| crystal | symmetry | case | method | remark | result | expt. |
|---|---|---|---|---|---|---|
| ordered Ge₀.₇₅Sn₀.₂₅ | P-6m2, no. 187 | - | PBE | - | bulk modulus K 51 GPa | - |
| ordered Hf₀.₅Ti₀.₅S₂ | P-3m1, no. 164 | (0001) biaxial strain, ε = +1% | LDA | - | theoretical minimum direct band gap 0.320 eV | - |
| Na2ScTe2F | Cmmm | - | HSE03 | - | theoretical minimum direct band gap 1.189 eV | - |
| ordered Sc₀.₅Ga₀.₅N | Pna2₁, no. 33 | - | PBE | - | formation energy -1.04 eV/atom | - |
| GaGe₂SbTe₅ | P3m1, no. 156 | - | revTPSS | - | density of states within about 0.2 eV of the Fermi energy 0.253 states/eV per atom | - |
| HfSnO4 | P-4m2 | - | LDA | - | formation energy -2.90 eV/atom | - |
| BaCuSnTe₄ | I-4, no. 82 | - | MS2 | doubtful: it includes the strain energy of another functional's geometry | formation energy -0.54 eV/atom | - |
| orthorhombic germanium(II) sulfide | - | - | LDA | - | formation energy -0.39 eV/atom | formation enthalpy -69 kJ/mol, or -0.358 eV/atom (298 K) |
| KAlMo2O8 | P-3m1 | at 6 GPa | PBEsol | - | volume 14.0 A^3/atom | - |
| Zr5Al2C3 | R-3m | -4.5% biaxial strain in the (0001) plane, other dimensions held | PBEsol | - | density of states within about 0.2 eV of the Fermi energy 0.384 states/eV per atom; E(ε) − E(0) 85.60 meV atom⁻¹; avg. in-plane stress (+ = tension) -20.32 GPa | - |
| ordered W₀.₅Mo₀.₅Te₂ | Pmma, no. 51 | - | optB88-vdW | - | lowest Γ-point phonon frequency excluding acoustic modes (imaginary reported as negative) 18.40 cm-1 | - |
| GaLi₂ | Cmcm, no. 63 | - | r²SCAN | - | cell length a 4.504 Å; unit-cell edge length c 4.309 Å; volumetric mass density 3.064 g/cm^3; maximum first-shell Li–neighbour separation r_max 3.276 Å | a = 4.562, b = 9.542, c = 4.364 Å (diffraction, on the paper's own axes) |
| zinc aluminum selenide (ZnAl₂Se₄) | - | 2D form | PBEsol | - | density of states within about 0.2 eV of the Fermi energy 0.180 states/eV per atom | - |
| ordered In₀.₅Ga₀.₅S | P-6m2, no. 187 | - | MACE-MPA-0+D3(BJ) (machine-learned potential) | - | Hill shear modulus 16.01 GPa; E_VRH 39.38 GPa; elastic stiffness constant C11 83.51 GPa; elastic stiffness constant C12 29.08 GPa; elastic stiffness constant C13 -3.04 GPa; elastic stiffness constant C33 36.91 GPa | - |
| PbSi₅Sn₂ | Cmm2, no. 35 | - | r²SCAN | - | formation energy 0.23 eV/atom | - |
| ordered NiGe₀.₅Si₀.₅ | Pmn2₁, no. 31 | -1% axial strain in the [010] direction | PET-OMat-S (machine-learned potential) | - | volume 12.8 A^3/atom | - |
| CO₄Si | F-43m, no. 216 | - | GW (G0W0@PBE) | - | theoretical band gap 8.40 eV | - |
| Ti2SiGe | Pmmm | -2.4% biaxial strain in the (100) plane | PBE | - | density of states within about 0.2 eV of the Fermi energy 0.603 states/eV per atom; E(ε) − E(0) 10.63 meV atom⁻¹; avg. in-plane stress (+ = tension) -4.555 GPa | - |
| B₂Co₃Y | P6/mmm, no. 191 | (0001) biaxial strain, ε = +2% | PBE | - | perpendicular strain ε⊥ along the (0001) normal -2.011 % | - |
| LuPrSn₆ | P4/mmm, no. 123 | - | PBE | - | density of states within about 0.2 eV of the Fermi energy 0.934 states/eV per atom; spin polarisation near the Fermi level 44.37 %; maximum local spin moment 2.097 μB | - |
| HfNbSi₄Ti₂ | Pmmm, no. 47 | at 2.5 GPa | PET-MAD-S 1.6 (machine-learned potential) | - | volume 15.3 A^3/atom | - |
| Cd₄HgS₆Zn | Cm, no. 8 | at 3 GPa | HSE06@PBE | - | theoretical minimum direct band gap 1.794 eV | - |
| ordered Sn₀.₅Si₀.₅O₂ | Cmmm, no. 65 | (100) biaxial strain, ε = +0.8% | PBE | - | maximum first-shell Sn–neighbour separation r_max 2.123 Å; perpendicular strain ε⊥ along the (100) normal -0.394 % | - |
| WTi2VS8 | Cmm2 | +3.6% biaxial strain in the (001) plane | GFN1-xTB (tight binding) | doubtful: it relaxed to a cell whose proportions differ from the given one's by over 8% | volume 19.1 A^3/atom | - |
| BaCa₂O₉Ti₃ | Cmmm, no. 65 | at 3 GPa | MACE-MPA-0 (machine-learned potential) | - | volume 12.0 A^3/atom | - |
| ilmenite-type MgSnO3 | R-3 | - | PET-MAD-S 1.6+D3(BJ) (machine-learned potential) | - | bulk modulus K 163 GPa | - |
| BaO₃Ta | Pm-3m, no. 221 | - | LDA | doubtful | density of states within about 0.2 eV of the Fermi energy 0.220 states/eV per atom | - |
| rock-salt vanadium monohydride | Fm-3m, no. 225 | - | PBEsol | - | density of states within about 0.2 eV of the Fermi energy 0.777 states/eV per atom; Fermi-surface average of vF 3.100 10⁵ m/s | - |
| diamond (carbon) | - | at 6 GPa | PBEsol | - | hole effective mass (harmonic mean over directions) 0.339 m₀ | C (diamond, Fd-3m): hole mass 1.1 m_e (single crystal, effective mass from Hall data, natural p-type, Hall measurements) |
| CoRu | Pm, no. 6 | (001) biaxial strain, ε = +1.5% | LDA | - | theoretical band gap 0.00 eV | - |
| BaMnSb2 | I4/mmm | +2.4% biaxial strain in the (100) plane | LDA | - | maximum local spin moment 3.867 μB | BaMnSb2 (I4/mmm): ordered moment 3.95 μB (for Mn, at 4 K, by neutron diffraction, on a single crystal) |
| AgInSn | F-43m, no. 216 | - | PET-OMAD-S (machine-learned potential) | without LO-TO splitting | top zone-centre optical mode 131 cm-1 | - |